DFT results

Sn6S2PoTe3 (space group C2/m, monoclinic); SCAN; reflectivity R(λ = 589 nm): 69.18 %; refractive index n (λ = 589 nm): 3.817; optical constant k at λ = 589 nm: 5.132; refractive index n (λ = 193 nm): 1.244; optical constant k at λ = 193 nm: 1.413
KBe2BO3F2 (space group R-3c, rhombohedral); MACE-MPA-0 (machine-learned potential); volume per atom: 13 Å3/atom; vs expt.: volume 11.75 Å³/atom (291 K, diffraction)
spinel Ni2GeO4, P = 5 GPa; TASK; net spin moment: 0.6 Bohr magnetons per atom
CoCu (space group Pm-3m, cubic); r²SCAN+SOC; net spin moment: 0.9 Bohr magnetons per atom